Calculations on the (11-23) surface of CaYCuAs2 in P63mc with r2SCAN meta-GGA yield a surface energy of 1.11 J/m2.

With r2SCAN meta-GGA, we obtain for Y4SbSe3 in I4/mmm a calculated band gap of 0.00 eV.

Calculations on Ba2La2Se5 in Cmce with r2SCAN with independent particles and HSE06's gap yield a spread of the onset of absorption between polarisations of 0.68 eV, an electronic permittivity by independent particles of 6.38, a limiting solar efficiency of a film 500 nm thick of 14.1 % and an absorption coefficient at 589 nm of 0.00 per μm.

With r2SCAN meta-GGA, we obtain for Sm6NpO12 in R-3 a formation energy of -3.70 eV/atom.

Calculations on Nb2Co3Si in P63/mmc with r2SCAN meta-GGA (remark: the magnetic order is undecided) yield a net magnetic moment of 0.00 μB/atom.

Calculations on Be2SnGeSb4 in I-4 with strained cells' levels (r2SCAN, without spin-orbit coupling) yield an electrons' deformation potential of 1.0 eV.

With r2SCAN, intrinsic part, bands filled at 300 K, we obtain for Li4MgAu in P6/mmm a spin Hall conductivity in r2SCAN with the spin along its own flow of 187 ħ/e S/cm and a spin Hall conductivity in r2SCAN of 309 ħ/e S/cm.

With r2SCAN+U, we obtain for Mg4VO5 in I4/m a largest atomic moment of 2.20 μB, a magnetisation of 0.00 T and a lead of parallel spins over the best other order of -41 meV per magnetic atom.

With r2SCAN meta-GGA, we obtain for Ni7GaAs2 in I4/mmm a density of 8.50 g/cm³, an energy above competing phases of 23 meV/atom, a cohesive energy of 4.37 eV/atom and a states at Fermi level of 0.35 per eV per atom.

With HSE06 hybrid DFT, we obtain for Ra5Ga6O14 in Cmc21 a formation energy of -2.26 eV/atom.

Calculations on Al2Si2O7 in C2/c with HSE06 hybrid DFT (remark: with a line 68% as strong at 174 cm⁻¹) yield a strongest Raman line above 50 cm⁻¹ in HSE06 of 495 cm⁻¹.

With r2SCAN meta-GGA, we obtain for Ti7W8 in P42/mnm a volume of 16.4 Å³/atom.

With HSE06 hybrid DFT, we obtain for CsSnS3 in P-1 a calculated band gap of 2.91 eV. Experimentally, it has a band gap of 2.44 eV (triclinic).

With HSE06 hybrid DFT, we obtain for double perovskite Ba2ScTaO6 in Fm-3m a calculated least direct gap of 4.68 eV and a calculated band gap with spin-orbit coupling of 4.61 eV. Experimentally, it has a band gap of 4.66 eV (powder, diffuse reflectance).

With r2SCAN meta-GGA, we obtain for pyrite-type CdS2 in Pa-3 a lattice thermal conductivity in its best direction at 300 K by the Boltzmann equation in r2SCAN of 2.84 W/(m K).

Calculations on YHf2Ga9 in P4/mmm with Eliashberg theory (on r2SCAN's linear response, with PBEsol's spin-orbit correction) yield a product of λ and the phonons' mean square energy in r2SCAN, with any correction for spin-orbit coupling of 115 meV² and a logarithmic mean energy of the phonons that couple in r2SCAN, with any correction for spin-orbit coupling of 12.1 meV.